Calculated properties

ReTa4Te10 [Cm], under biaxial strain of -2% in the (001) plane / r2SCAN+rVV10 / calculated bandgap 0.00 eV
C2F6Hg2O6S2 [P-1], at 1.5 GPa / rVV10 / volume per atom 13.5 Å3/atom; vs experiment: C2F6Hg2O6S2 (P-1) at ambient pressure: volume = 15.53 Å³/atom (diffraction)